r²SCAN gives BaHfAu2Ga2 (space group P-6m2) a lattice parameter a of 4.476 Å, a unit-cell parameter c of 7.894 Å, a crystal density of 10.30 g/cm^3 and an avg. NN distance r_NN of 2.807 Å.

HSE06 predicts that the beryllium mercury zinc sulfide BeHgZnS3 (space group Imm2) has a lattice parameter a of 3.750 Å, a length of lattice vector b of 3.759 Å, a unit-cell parameter c of 16.72 Å, a crystal density of 5.231 g/cm^3 and an avg. NN distance r_NN of 2.283 Å.

r²SCAN gives the indium gallium phosphide InGa3P4 (space group P3m1) a lattice parameter a of 3.920 Å, a unit-cell parameter c of 12.98 Å, a crystal density of 4.307 g/cm^3, an avg. NN distance r_NN of 2.384 Å, a shortest Ga nearest-neighbour distance of 2.355 Å and a distance from Ga to its farthest first-shell neighbor of 2.392 Å.

HSE06 predicts that LaAlSe2 (space group Pm) has a lattice parameter a of 4.252 Å, a length of lattice vector b of 4.159 Å, a unit-cell parameter c of 5.914 Å, a crystal density of 5.458 g/cm^3, an avg. NN distance r_NN of 2.636 Å and a mean nearest-neighbour distance of Se of 2.512 Å.

PBEsol gives Li4NCl (space group R-3m) a lattice parameter a of 3.612 Å, a unit-cell parameter c of 19.63 Å, a crystal density of 1.735 g/cm^3, an avg. NN distance r_NN of 2.066 Å, a shortest N nearest-neighbour distance of 1.902 Å and a distance from N to its farthest first-shell neighbor of 2.098 Å. Experimentally, it has a = 3.662, c = 19.772 Å (powder).

r²SCAN gives the barium indium gallium oxide Ba6InGaO10 (space group I-42m) ((001) in-plane biaxial strain of +1.5%) a lattice parameter a of 7.352 Å, a unit-cell parameter c of 12.02 Å, a crystal density of 5.974 g/cm^3, an avg. NN distance r_NN of 2.274 Å, a shortest In nearest-neighbour distance of 2.029 Å and a distance from In to its farthest first-shell neighbor of 2.029 Å.

HSE06 predicts that Cd2STe (space group Pmn21) (at 2 GPa) has a lattice parameter a of 4.342 Å, a length of lattice vector b of 8.733 Å, a unit-cell parameter c of 6.089 Å, a crystal density of 5.530 g/cm^3, an avg. NN distance r_NN of 2.590 Å and a shortest Cd nearest-neighbour distance of 2.519 Å.

PBEsol predicts that Heusler ZrCu2In (pressure: 8 GPa) has a lattice parameter a of 6.234 Å, a crystal density of 9.132 g/cm^3, an avg. NN distance r_NN of 2.700 Å, a shortest Zr nearest-neighbour distance of 2.700 Å, a distance from Zr to its farthest first-shell neighbor of 2.700 Å and a dilatation ΔV/V of -5.193 %. In the lab, ZrCu2In (Fm-3m) at ambient pressure shows a = 6.338 Å.

r²SCAN predicts that γ′-TiCo3 (remark: doubtful) has a lattice parameter a of 3.586 Å, a crystal density of 8.089 g/cm^3, an avg. NN distance r_NN of 2.536 Å, a shortest Co nearest-neighbour distance of 2.536 Å and a distance from Co to its farthest first-shell neighbor of 2.536 Å. Experiment gives it a = 3.571 Å (diffraction).

r²SCAN gives WRuCoNi (space group Pmmm) (+3% biaxial strain in the (001) plane) a lattice parameter a of 3.745 Å, a length of lattice vector b of 3.792 Å, a unit-cell parameter c of 3.620 Å, a crystal density of 13.00 g/cm^3, an avg. NN distance r_NN of 2.604 Å and a shortest Ni nearest-neighbour distance of 2.604 Å.

PBEsol predicts that the yttrium zirconium nitride YZr3N4 (space group Pm-3m) has a lattice parameter a of 4.617 Å, a crystal density of 7.062 g/cm^3 and an avg. NN distance r_NN of 2.309 Å.

PBEsol predicts that the Ni-Ti compound NiTi (space group P21/m) has a lattice parameter a of 2.883 Å, a length of lattice vector b of 3.969 Å, a unit-cell parameter c of 4.858 Å, a crystal density of 6.659 g/cm^3, an avg. NN distance r_NN of 2.511 Å and a β (conventional cell) of 107.0 deg. When it is measured, a = 2.898, b = 4.108, c = 4.646 Å (on the paper's own axes) and the density is 6.45 g/cm³ (martensite, typical value for wire).